Computed values

| formula | symmetry | system | theory | remark | result | expt. |
|---|---|---|---|---|---|---|
| SrRuP2O8 | C2/m | nitrogen at the oxygen position (N_O) (site 1 of 3), 3.12% N | CAM-B3LYP | - | calculated widest gap near the Fermi level 5.381 eV; calculated gap between filled and empty levels 5.381 eV; net spin moment of the cell 7 μB; largest spin moment on one atom 1.340 μB | - |
| Sn2TiO4 | P4_2/mbc | calcium at the tin position (Ca_Sn), 1 in 8 | HSE06 | - | calculated widest gap near the Fermi level 1.524 eV; calculated gap between filled and empty levels 1.524 eV | Sn2TiO4 (P42/mbc): optical gap 1.5 eV (roughly, the onset of the photovoltage, at an unstated temperature, by surface photovoltage spectroscopy, on a powder) |
| LiCaMgSiN3 | C2/m | oxygen at the nitrogen position (O_N) (4-fold site), 1 in 12 | TM | - | calculated widest gap near the Fermi level 2.008 eV; calculated gap between filled and empty levels 0.292 eV | LiCaMgSiN3 (C2/m): band gap 4.6 eV (powder, doped, UV/vis reflectance edge) |
| HfSn2GeO8 | P-4m2 | neutral oxygen monovacancy (V_O) (next to 1 Ge and 2 Sn), 24-atom cell | GW (G₀W₀@r2SCAN) | - | calculated widest gap near the Fermi level 2.831 eV; calculated gap between filled and empty levels 2.831 eV | - |
| monoclinic lanthanum niobate | - | - | r2SCAN | - | calculated widest gap near the Fermi level 4.307 eV; calculated gap between filled and empty levels 4.307 eV | band gap 4.35 eV (monoclinic fergusonite, powder, UV-vis diffuse reflectance) |
| Ga7Te10 | R32 | - | r2SCAN | - | calculated widest gap near the Fermi level 1.180 eV; calculated gap between filled and empty levels 1.180 eV | - |
| In7P4As2Sb | Cm | N substituting for P (site 3 of 4), 1 in 12 | r2SCAN50+SOC | - | calculated widest gap near the Fermi level 1.394 eV; calculated gap between filled and empty levels 1.394 eV | - |
| Fr2PdF4 | P4/mmm | copper at the palladium position (Cu_Pd), 1 in 4 | HSE06 | - | calculated widest gap near the Fermi level 4.359 eV; calculated gap between filled and empty levels 4.359 eV; net spin moment of the cell 1 μB; largest spin moment on one atom 0.794 μB | - |
| β-UCdO4 | - | neutral oxygen interstitial (O_i), 24-atom cell | HSE06 | - | calculated widest gap near the Fermi level 3.483 eV; calculated gap between filled and empty levels 3.483 eV | - |
| Zn4Se3Te | Pmm2 | neutral tellurium monovacancy (V_Te), 32-atom cell | evGW0@PBEsol | - | calculated widest gap near the Fermi level 2.545 eV; calculated gap between filled and empty levels 2.545 eV | - |
| Sb12P2Se14Te7 | P1 | middle pair | HSEsol+SOC | - | calculated widest gap near the Fermi level 0.508 eV; calculated gap between filled and empty levels 0.508 eV | - |
| Rb3AuBr2 | I4/mmm | cesium at the rubidium position (Cs_Rb) (next to 4 Au and 2 Br), 1 in 15 | PBEsol | - | calculated widest gap near the Fermi level 2.810 eV; calculated gap between filled and empty levels 2.810 eV | - |
| pyrochlore calcium pyrotantalate | - | sodium at the calcium position (Na_Ca), 1 in 8 | r2SCANh | - | calculated widest gap near the Fermi level 2.983 eV; calculated gap between filled and empty levels 0.901 eV; net spin moment of the cell 1 μB; largest spin moment on one atom 0.454 μB | - |
| gahnite (zinc aluminate) | - | selenium at the oxygen position (Se_O), 1 in 16 | r2SCAN+D4 | - | calculated widest gap near the Fermi level 2.939 eV; calculated gap between filled and empty levels 2.939 eV | - |
| TiPtS2Se2 | Pm | - | r2SCANh+SOC | - | calculated widest gap near the Fermi level 1.020 eV; calculated gap between filled and empty levels 1.020 eV | - |
| In3GaAl2P6 | Cm | neutral aluminum monovacancy (V_Al) (site 1 of 2), 36-atom cell | r2SCAN | - | calculated widest gap near the Fermi level 0.468 eV; calculated gap between filled and empty levels 0.092 eV | - |
| InAl3As3Sb | Pm | neutral antimony on the arsenic site (Sb_As) (next to 3 Al and 1 In), 32-atom cell | HISS | - | calculated widest gap near the Fermi level 1.641 eV; calculated gap between filled and empty levels 1.641 eV | - |
| InCuHfSe3 | Cmcm | Pb substituting for In, 1 in 6 | PBEsol | doubtful: the moment doesn't fit the electron count, so bands are partly filled on this k-mesh | calculated widest gap near the Fermi level 0.322 eV; calculated gap between filled and empty levels 0.000 eV | - |
| InGa2Al4P7 | Imm2 | - | HSEsol | - | calculated widest gap near the Fermi level 2.037 eV; calculated gap between filled and empty levels 2.037 eV | - |
| Al4P2AsSb | I-4 | - | HSE06 | - | calculated widest gap near the Fermi level 1.828 eV; calculated gap between filled and empty levels 1.828 eV | - |
| In3Al2N3P2 | Cm | neutral indium monovacancy (V_In) (site 3 of 3), 30-atom cell | M08-HX | - | calculated widest gap near the Fermi level 2.590 eV; calculated gap between filled and empty levels 2.590 eV; net spin moment of the cell 1 μB; largest spin moment on one atom 0.464 μB | - |
| Cs3RbBr4 | I4/mmm | neutral O interstitial, 32-atom cell | HSE06+SOC | - | calculated widest gap near the Fermi level 4.473 eV; calculated gap between filled and empty levels 4.473 eV | - |
| wurtzite indium phosphide | - | - | HSE06 | - | calculated widest gap near the Fermi level 1.446 eV; calculated gap between filled and empty levels 1.446 eV | InP (P63mc): band gap 1.42 eV (nanostructure, 300 K, photoluminescence) |
| alpha-quartz germanium dioxide | - | nickel at the germanium position (Ni_Ge), 16.7% Ni | HSE06 | - | calculated widest gap near the Fermi level 1.315 eV; calculated gap between filled and empty levels 1.315 eV; net spin moment of the cell 4 μB; largest spin moment on one atom 2.182 μB | undoped GeO2 (hexagonal, quartz type, P3121): band gap 6.6 eV |